{"compound": "ordered Mg0.5Hg0.5S", "space_group": "Pmc21", "method": "WC", "computed bandgap [eV]": 1.12}
{"compound": "Hf2SnS4Se2", "space_group": "P-3m1", "system": "shear strain of +3.6% between the [0001] and [1-100] directions", "method": "rVV10", "computed bandgap [eV]": 0.35}
{"compound": "FePt2Zn", "space_group": "P4/mmm", "method": "DFT-r2SCAN", "computed bandgap [eV]": 0.00}
{"compound": "MgAl2B6", "space_group": "R-3m", "method": "DFT-PBEsol", "computed bandgap [eV]": 0.00}
{"compound": "BeCu2SiSe4", "space_group": "I-42m", "method": "DFT-HSE06", "computed bandgap [eV]": 1.73}
{"compound": "TaNiSi", "space_group": "F-43m", "system": "(001) biaxial strain, ε = -1%", "method": "DFT-HSE06", "computed bandgap [eV]": 0.00}
{"compound": "Hg3ZnS3Te", "space_group": "Pm", "method": "HISS", "computed bandgap [eV]": 0.95}
{"compound": "In4AlSb3P2", "space_group": "Cm", "method": "DFT-HSE06", "computed bandgap [eV]": 0.69}
{"compound": "ordered Mg0.5Zn0.5O", "space_group": "P4/mmm", "system": "pressure: 10 GPa", "method": "DD-r²SCANH", "computed bandgap [eV]": 4.93, "lab value": "Mg0.5Zn0.5O (alloy, P63mc): band gap 4.5 eV (film)"}
{"compound": "Ag2SiO3", "space_group": "P21/c", "method": "HSEsol+SOC", "computed bandgap [eV]": 1.73}
{"compound": "Pt5Au", "space_group": "P4/mmm", "method": "DFT (LDA)", "computed bandgap [eV]": 0.00}
{"compound": "Be3Zn3SeTe5", "space_group": "P3m1", "method": "B3LYP", "computed bandgap [eV]": 2.29}